Simulation summary

HSE12 predicts that C18Br2F10N2S2 [P21/c] has a computed bandgap energy of 3.5 eV.

AM05 gives ordered Hf0.25Zr0.75O2 [P1] a computed bandgap energy of 3.9 eV.

In the lab, RuZrSi (Fe2P type, P-62m) shows a band gap of 0 eV (a metal, no gap). r2SCAN gives RuZrSi [Pnma] a computed bandgap energy of 0.0 eV.

HSE06 gives LiNbO3-type ZnGeO3 (external pressure of 1.5 GPa) a computed bandgap energy of 3.8 eV.

r2SCAN gives Rh2CuAl3 [P4/mmm] a computed bandgap energy of 0.0 eV.

LDA predicts that MnZn2PN4 [Amm2] (remark: doubtful: the gap is so narrow that the bands may be crossed or inverted) has a computed bandgap energy of 0.1 eV.

HSE06 gives Zr2TiS2Se4 [P3m1] (external pressure of 0.5 GPa) a computed bandgap energy of 0.7 eV.

DD-r2SCANH gives C10H10Br6IN2P [C2/m] (external pressure of 3 GPa) a computed bandgap energy of 2.2 eV.

When SnBr2 (Pnma) is measured, the band gap is 3.4 eV (powder, 300 K, diffuse reflectance). LDA gives SnBr2 [P42/mnm] a computed bandgap energy of 1.4 eV.

HLE17 predicts that AlCsS2 [C2/c] ([010] axis strained uniaxially by -0.75%) has a computed bandgap energy of 4.7 eV.

HSE06 predicts that Bi2RuCoO6 [C2/m] has a computed bandgap energy of 0.0 eV.

r2SCAN gives Mo4Ti5 [P-3m1] (+1.2% biaxial strain parallel to (10-10)) a computed bandgap energy of 0.0 eV.

MS0 predicts that W7Ti2 [P-3m1] ([1-100] axis strained uniaxially by +3.6%) has a computed bandgap energy of 0.0 eV.

r2SCAN+D3(BJ) gives C6H5FN2 [P-1] a computed bandgap energy of 3.8 eV.

HSE06 predicts that AuPdV [Pmmm] has a computed bandgap energy of 0.0 eV.

HSE06 gives CdLiCsSe2 [Cm] a computed bandgap energy of 2.6 eV.

rVV10 predicts that C13H9BrN2O2Se [P21/c] has a computed bandgap energy of 1.4 eV.

r2SCAN predicts that WSe3O12 [C2] ([001] axis strained uniaxially by +1%) has a computed bandgap energy of 0.4 eV.

HSEsol gives Pt3RhCo6 [P3m1] a computed bandgap energy of 0.0 eV.

PBEsol gives CoTlF3 [P4/mmm] (remark: doubtful: it relaxed to a cell whose proportions differ from the given one's by over 8%) a computed bandgap energy of 0.0 eV.

LDA gives CsKIn2Pb2 [P4mm] a computed bandgap energy of 0.0 eV.

r2SCAN gives Mo2Si [P-31m] (-0.75% biaxial strain in the (0001) plane) a computed bandgap energy of 0.0 eV.

r2SCAN predicts that Lu2CN2O2 [P-3m1] has a computed bandgap energy of 4.3 eV.

SCAN predicts that Zr4RuAu [P4/mmm] has a computed bandgap energy of 0.0 eV.